{"formula": "SnGeO4", "sg": "Cmmm", "case": "-0.8% uniaxial strain along [100]", "xc": "PBE", "strain energy Es [meV/atom]": 0.809, "uniaxial stress (+ tensile, − compressive) [GPa]": -2.554}
{"formula": "Zr₂Ir₃Pt₃B₂", "sg": "P4mm", "xc": "MACE-MPA-0 (machine-learned potential)", "remark": "doubtful: it relaxed to a cell whose proportions differ from the given one's by over 8%", "C44 [GPa]": 26.23}
{"formula": "Nb₄As₃P", "sg": "P1", "case": "ordered P1 structure with 44% unlike-atom pairs", "xc": "PBEsol", "heat of formation [eV/atom]": -0.84}
{"formula": "cubic SrTiO₃", "sg": "Pm3̄m", "xc": "PBE", "Hill-averaged shear modulus GH [GPa]": 108.5, "isotropic Young's modulus in the Voigt–Reuss–Hill (VRH) scheme [GPa]": 268.5, "C11 [GPa]": 314.4, "C12 [GPa]": 98.28, "C44 [GPa]": 108.8, "experiment": "shear modulus 116.78 GPa (perovskite, 298 K, Hill average of single-crystal elastic constants, ultrasonic pulse), Young's modulus 285 GPa, C11 311.6 GPa (cubic perovskite, single crystal, 295 K, resonant ultrasound spectroscopy), C12 102.7 GPa (cubic, single crystal, 298 K), C44 123.6 GPa (cubic, single crystal)"}
{"formula": "Cd₂STe", "sg": "P3m1", "xc": "PBEsol", "remark": "doubtful: the gap is so narrow that the bands may be crossed or inverted", "theoretical min. direct gap [eV]": 0.021}
{"formula": "WMo₃Te₈", "sg": "P6̄m2", "xc": "HSEsol", "theoretical min. direct gap [eV]": 1.275}
{"formula": "BaSrHfTiO₆", "sg": "Cm", "case": "+1% uniaxial strain parallel to [001]", "xc": "PBE", "remark": "doubtful", "hole effective mass mh* harmonically averaged over directions [m0]": 1.391}
{"formula": "NaLiNb2Se6", "sg": "R3", "xc": "MACE-MPA-0+D3(BJ) (machine-learned potential)", "average volume per atom [Å³/atom]": 22.7}
{"formula": "KSrCO₃F", "sg": "P6̄m2", "case": "+2% (0001) biaxial strain", "xc": "HSE06@PBE", "theoretical band gap [eV]": 5.75, "experiment": "unstrained KSrCO3F (P-6m2): optical gap 6.36 eV (single crystal, UV transmission cut-off wavelength)"}
{"formula": "AgMnSnO₄", "sg": "Pmc2₁", "xc": "r2SCAN", "net magnetic moment μ [μB per atom]": 0.00}
{"formula": "Fe2RuNi", "sg": "P4/mmm", "xc": "PET-OMat-S (machine-learned potential)", "remark": "not the ground state", "C44 [GPa]": 98.14, "ν_VRH": 0.354}
{"formula": "Ti₂NiSi", "sg": "I4̄m2", "case": "using the Mn₂NiSi cell parameters", "xc": "PBEsol", "net magnetic moment μ [μB per atom]": 0.00}
{"formula": "In2O", "sg": "Pn-3m", "xc": "LDA", "near-Fermi-level density of states (DOS, window half-width ≈ 0.2 eV) [states/eV per atom]": 0.518, "C11 [GPa]": 82.47, "C12 [GPa]": 54.91}
{"formula": "IrPtNi₂Si₄", "sg": "Pm", "xc": "MACE-MPA-0 (machine-learned potential)", "Hill-averaged shear modulus GH [GPa]": 77.44, "isotropic Young's modulus in the Voigt–Reuss–Hill (VRH) scheme [GPa]": 203.0, "ν_VRH": 0.311, "longitudinal acoustic velocity (polycrystalline average) [km/s]": 5.478, "transverse sound velocity vt of the polycrystalline aggregate [km/s]": 2.871, "ΘD (elastic) [K]": 400.2}
{"formula": "YMn₆Sn₆", "sg": "P6/mmm", "case": "+2.4% uniaxial strain parallel to [0001]", "xc": "PBE", "net magnetic moment μ [μB per atom]": 1.02}
{"formula": "MgCaO₂", "sg": "R3̄m", "case": "-2% (112̄0) biaxial strain", "xc": "CHGNet 0.3.0 (machine-learned potential)", "average volume per atom [Å³/atom]": 11.6}
{"formula": "HgSnCO", "sg": "R3m", "case": "+3.6% [11̄00]/[0001] shear strain", "xc": "MACE-MPA-0 (machine-learned potential)", "lowest ω_opt(Γ) (< 0 if imaginary) [cm⁻¹]": 36.20}
{"formula": "Ga₃AlAs₄", "sg": "P4̄m2", "case": "-1% (001) biaxial strain", "xc": "PET-OMat-S (machine-learned potential)", "remark": "without LO-TO splitting", "top zone-centre optical mode [cm⁻¹]": 372}
{"formula": "In₆P₅As", "sg": "C222", "xc": "r2SCAN+D3(BJ)", "remark": "doubtful: it includes the strain energy of another functional's geometry", "heat of formation [eV/atom]": -0.36}
{"formula": "CuAl₃", "sg": "C2/m", "case": "+2.4% uniaxial strain parallel to [100]", "xc": "EAM (force field)", "remark": "without LO-TO splitting", "top zone-centre optical mode [cm⁻¹]": 446}
{"formula": "SnZnO₂", "sg": "P3m1", "xc": "SevenNet-l3i5 (machine-learned potential)", "remark": "without LO-TO splitting", "top zone-centre optical mode [cm⁻¹]": 515}
{"formula": "Zr₃TiS₈", "sg": "Pmm2", "xc": "PBEsol", "theoretical density [g/cm3]": 3.473, "mean NN distance [Å]": 2.423, "unit cell dimension a [Å]": 3.575, "b-axis length [Å]": 9.964, "lattice parameter c [Å]": 7.759, "S-site bond distance averaged over the first neighbor shell [Å]": 2.734}
{"formula": "B₂NP", "sg": "P4̄m2", "xc": "PBEsol", "C13 [GPa]": 114.9, "C33 [GPa]": 497.3, "C44 [GPa]": 248.1}
{"formula": "Ti₂MnCo", "sg": "P4/mmm", "xc": "r2SCAN", "remark": "doubtful: it includes the strain energy of another functional's geometry", "heat of formation [eV/atom]": -0.31}
{"formula": "Al₂NP", "sg": "R3m", "case": "+1.5% (0001) biaxial strain", "xc": "PBEsol", "strain along the (0001) plane normal [%]": -0.787}
{"formula": "β-H₂NiO₂", "case": "+0.75% (0001) biaxial strain", "xc": "rev-vdW-DF2", "highest spin magnetic moment among all atomic sites [Bohr magnetons]": 1.588, "strain energy Es [meV/atom]": 0.426, "average in-plane stress (tensile positive) [GPa]": 1.606, "experiment": "unstrained H2NiO2 (beta, brucite type, P-3m1): ordered moment 2 μB (powder, for Ni, neutron diffraction)"}
{"formula": "NaAlSi₂O₆ jadeite", "xc": "HSEsol", "theoretical min. direct gap [eV]": 7.108}
{"formula": "InAlGa₂As₂Bi₂", "sg": "Pm", "xc": "HSEsol", "remark": "doubtful: the step to a band edge, which was taken from another method's bands, may not hold here", "theoretical band gap [eV]": 0.00}
{"formula": "YSc2GaN4", "sg": "P1", "xc": "PET-OMat-S (machine-learned potential)", "lowest ω_opt(Γ) (< 0 if imaginary) [cm⁻¹]": 115.2}
{"formula": "LuGaAl2O6", "sg": "R3", "case": "-1.2% biaxial strain in the (10-10) plane", "xc": "PBE", "strain energy Es [meV/atom]": 3.152, "average in-plane stress (tensile positive) [GPa]": -3.900}
{"formula": "R-Nb₂O₅", "sg": "C2/m", "case": "+2% (001) biaxial strain", "xc": "LDA", "strain energy Es [meV/atom]": 15.02, "average in-plane stress (tensile positive) [GPa]": 8.688}
{"formula": "CrSnNbO6", "sg": "R3", "xc": "PBE+U", "heat of formation [eV/atom]": -2.21}